DFT results

Calculations on PbSnO2 [P4/nmm] (+0.8% biaxial strain in the (001) plane) with PBE+D3(BJ) yield a computed energy gap of 0.79 eV.
With TPSS, we obtain for gadolinium oxybromide [P4/nmm] (-3% biaxial strain in the (001) plane, other dimensions held) a maximum local spin moment of 6.693 μ_B.
Calculations on ilmenite cobalt titanate with PBE+U yield an a of 5.104 Å and a lattice parameter c of 14.02 Å. Experimentally, it has a = 5.044, c = 13.961 Å (ilmenite).
With PET-OMAD-S (machine-learned potential), we obtain for TiAl3C3 [P6_3/mmc] an atomic volume of 10.9 Å^3/atom.
With SevenNet-l3i5 (machine-learned potential), we obtain for Mg2Zn2OF6 [Pmmn] a min. optical phonon freq. at Γ (imag. as negative) of -62.36 1/cm.
Calculations on GeSSe [P2/m] with r2SCAN+D3(BJ) yield an average Ge-site bond length (6 nearest neighbors) of 2.478 Å.
With PBEsol, we obtain for SnSiO4 [Cmmm] (+3% biaxial strain in the (001) plane) an a of 6.464 Å, a unit cell dimension b of 6.630 Å, a lattice parameter c of 2.903 Å, a mass density of 5.627 g/cm³, an average distance from each atom to its closest neighbor of 1.867 Å and a minimum first-shell coordination distance d_min of Si of 1.822 Å.
With PET-OMAD-S (machine-learned potential), we obtain for PbZnTe2 [I4/mcm] (remark: doubtful) a min. optical phonon freq. at Γ (imag. as negative) of -95.62 1/cm.
With PBE+D3(BJ), we obtain for Mo2S2SeTe [P3m1] (+1.2% biaxial strain in the (0001) plane) an a of 3.298 Å, a lattice parameter c of 12.55 Å, a mass density of 6.496 g/cm³, an average distance from each atom to its closest neighbor of 2.507 Å, a minimum first-shell coordination distance d_min of Te of 2.695 Å and a first-shell Te bond distance (max.) of 2.695 Å.
With PBEsol, we obtain for LaYAl2O6 [R32] (+2.4% uniaxial strain along [0001]) a directionally averaged hole effective mass (harmonic mean) of 1.649 m₀, a ΔE vs. the undeformed cell of 6.056 meV atom⁻¹ and a uniaxial stress σ (positive in tension) of 7.792 GPa.
With PBE, we obtain for HfZrTi2Si8 [Cm] (+2.4% biaxial strain in the (001) plane) a first-shell Si bond distance (max.) of 3.117 Å and a strain perpendicular to the (001) plane of -1.695 %.
Calculations on a sheet of As2Se3 (+2.4% uniaxial strain in its plane, at right angles to a shortest lattice vector) with PBEsol yield a conduction band minimum below the vacuum level of 4.63 eV.
With PBEsol, we obtain for KNaNiF4 [I4mm] an atomic volume of 13.8 Å^3/atom.
With PBE, we obtain for MgZnO2 [R-3m] (-1.5% biaxial strain in the (0001) plane, other dimensions held) a ΔE vs. the undeformed cell of 5.920 meV atom⁻¹ and a direction-averaged in-plane stress σ_ip (positive for tension) of -6.162 GPa.
With r2SCAN+rVV10, we obtain for Nb2WMoS8 [Pmm2] (+1% biaxial strain in the (010) plane) a first-shell Mo bond distance (max.) of 2.444 Å and a strain perpendicular to the (010) plane of -0.588 %.
Calculations on CdHgSSe [P3m1] (-2% biaxial strain in the (0001) plane) with optB88-vdW yield a ΔE vs. the undeformed cell of 5.512 meV atom⁻¹ and a direction-averaged in-plane stress σ_ip (positive for tension) of -1.541 GPa.
With PBEsol, we obtain for novgorodovaite (CaCH2O3Cl) (-1.5% biaxial strain in the (001) plane) (remark: doubtful) a CBM effective mass of 2.94 m₀.
Calculations on Na2YAuF6 [Fm-3m] with revPBE yield an E_f of -2.70 eV/atom.
Calculations on Cs2SnBr4Cl2 [I4/mmm] with PBEsol yield a mass density of 4.229 g/cm³, an average distance from each atom to its closest neighbor of 2.822 Å, an a of 7.524 Å, a lattice parameter c of 10.75 Å and an average Cs-site bond length (12 nearest neighbors) of 3.778 Å.
Calculations on LiHgP [F-43m] with r2SCAN+D3(BJ) (remark: doubtful) yield a polycrystalline longitudinal sound velocity of 3.939 km s⁻¹, an aggregate shear-wave velocity V_S of 2.257 km s⁻¹ and a Debye temperature from elastic constants of 281.7 K.
Calculations on Ba2ZrTiO6 [Fm-3m] (+3% biaxial strain in the (001) plane) with PET-OMAD-S+D3(BJ) (machine-learned potential) yield an atomic volume of 13.8 Å^3/atom.
With MACE-MPA-0 (machine-learned potential), we obtain for Ba3HfTi2O9 [Amm2] (+2% uniaxial strain along [001], other dimensions held) a ΔE vs. the undeformed cell of 2.889 meV atom⁻¹ and a uniaxial stress σ (positive in tension) of 3.197 GPa.
With PBE, we obtain for RbBe2BO3F2 [R32] an atomic volume of 13.2 Å^3/atom. Experiment gives it a volume of 12.53 Å³/atom (293 K, diffraction).
Calculations on stannite Cu2HgSnSe4 [I-42m] with LDA yield an atomic volume of 23.7 Å^3/atom. When it is measured, the volume is 24.25 Å³/atom (diffraction).
Calculations on Pb2Zn3S4Se [Imm2] with PBEsol yield an atomic volume of 24.8 Å^3/atom.
With vdW-DF, we obtain for silver antimony sulfide [R3m] a CBM effective mass of 0.66 m₀.
Calculations on KMgSb [P4/nmm] with PBEsol yield an atomic volume of 31.3 Å^3/atom. As measured, it has a volume of 31.65 Å³/atom (diffraction).
Calculations on Pb3HfTi2O9 [Cmmm] with SevenNet-l3i5 (machine-learned potential) yield a min. optical phonon freq. at Γ (imag. as negative) of -195.8 1/cm.
With PBE, we obtain for CaCo2O4 [Fd-3m] (remark: doubtful: it includes the strain energy of another functional's geometry) an E_f of -1.50 eV/atom.
With PBE+U, we obtain for AgAlV3O8 [Cm] an E_f of -2.37 eV/atom.
With GFN1-xTB (tight binding), we obtain for zinc-blende gallium nitride [F-43m] (at 1.5 GPa) an atomic volume of 12.7 Å^3/atom. Experiment gives GaN (P63mc) at ambient pressure a volume of 11.52 Å³/atom (diffraction).
Calculations on Sn8S2Se3Te3 [Pmm2] (on the lattice of Pb8S2Se3Te3) with PBE yield a computed minimum direct energy gap of 0.386 eV.